DFT results

We ran PET-OMAD-S (machine-learned potential) on ordered LaAs0.5P0.5 (space group P4/mmm) and found that its atomic volume is 28.1 Å^3/atom.

When LuHgSn (space group F-43m) is calculated with optB88-vdW, the atomic volume is 26.8 Å^3/atom.

We ran DFT-r2SCAN on LiGa2Ge (space group Fm-3m) and found that its atomic volume is 17.6 Å^3/atom.

We ran PET-OMAD-S (machine-learned potential) on RbLaSe2 (space group R-3m) and found that its atomic volume is 33.2 Å^3/atom. When it is measured, the volume is 33.60 Å³/atom (153 K, diffraction).

When Cu (space group Fm-3m) is calculated with EAM (force field), the atomic volume is 11.8 Å^3/atom. Measurements on it find a volume of 11.81 Å³/atom (diffraction).

We ran DFT-PBE on zinc-blende CuCl (space group F-43m) and found that its atomic volume is 20.4 Å^3/atom. Experimentally, CuCl (F-43m) has a volume of 19.90 Å³/atom (diffraction).

When iron diarsenide (FeAs2) (space group Pnnm) (-3% [100] uniaxial strain) is calculated with PET-MAD-S 1.6 (machine-learned potential), the atomic volume is 14.7 Å^3/atom. Measurements on unstrained FeAs2 (Pnnm) find a volume of 15.23 Å³/atom (diffraction).

We ran DFT-PBE on B1 lithium chloride and found that its atomic volume is 17.1 Å^3/atom. Experiment gives LiCl (Fm-3m) a volume of 17.00 Å³/atom (diffraction).